{"compound": "half-Heusler NiSbSc", "system": "hafnium atom occupying a scandium lattice site (Hf_Sc), 25% Hf", "method": "LDA (VWN)", "computed largest gap near EF [eV]": 0.449, "computed energy gap between occupied and unoccupied states [eV]": 0.000, "measured": "undoped NiSbSc (F-43m): band gap = 0.38 eV (Arrhenius fit of resistivity)"}
{"compound": "HfNb6Ti", "space_group": "Cmmm", "system": "tungsten atom occupying a niobium lattice site (W_Nb) (next to 2 Hf, 10 Nb and 2 Ti), 1 in 24", "method": "DFT (PBEsol)", "substitution energy [eV]": 0.0}
{"compound": "HfN4Ti2Zr", "space_group": "P4mm", "method": "DFT-LDA", "N(E) within ~0.2 eV of EF [states/eV per atom]": 0.399}
{"compound": "Se3Ti2", "space_group": "P2_1/m", "system": "(010)-oriented surface, 5.3 Å film", "method": "DFT (PBEsol)", "γ_surf [J/m^2]": 0.8}
{"compound": "CuSeY2", "space_group": "P2_1/m", "method": "DFT (PBEsol)", "N(E) within ~0.4 eV of EF [states/eV per atom]": 0.648}
{"compound": "SrLa2", "space_group": "P-3m1", "system": "(10-11) surface, 15.5 Å film", "method": "DFT (PBEsol)", "N(E) within ~0.2 eV of EF [states/eV per atom]": 1.623}
{"compound": "V15Ru", "space_group": "Pm-3m", "system": "neutral V vacancy (site 4 of 4), 32-atom cell, Ru-rich", "method": "vdW-DF-cx", "remark": "doubtful: it includes the strain energy of another functional's geometry", "E_f [eV]": 2.8}
{"compound": "As6SSeSn8", "space_group": "Immm", "method": "optB88-vdW", "remark": "doubtful: it includes the strain energy of another functional's geometry", "ΔH_mix relative to Sn4As3S (Cmmm) and Sn4As3Se (Cmmm) [meV atom⁻¹]": 0.888}
{"compound": "HfP2Sc", "space_group": "I4_1/amd", "method": "DFT (PBEsol)", "B0 [GPa]": 130}
{"compound": "BiHO6Se2", "space_group": "Cmc2_1", "system": "neutral oxygen-site vacancy (V_O) (site 3 of 4), 60-atom cell", "method": "rVV10", "computed largest gap near EF [eV]": 2.125, "computed energy gap between occupied and unoccupied states [eV]": 2.125}
{"compound": "YSc2AlInN5", "space_group": "C2/m", "method": "HSE06 hybrid DFT", "computed band gap [eV]": 2.2}
{"compound": "V2CS", "space_group": "R-3m", "method": "rMS-RPBEl", "N(E) within ~0.4 eV of EF [states/eV per atom]": 0.659}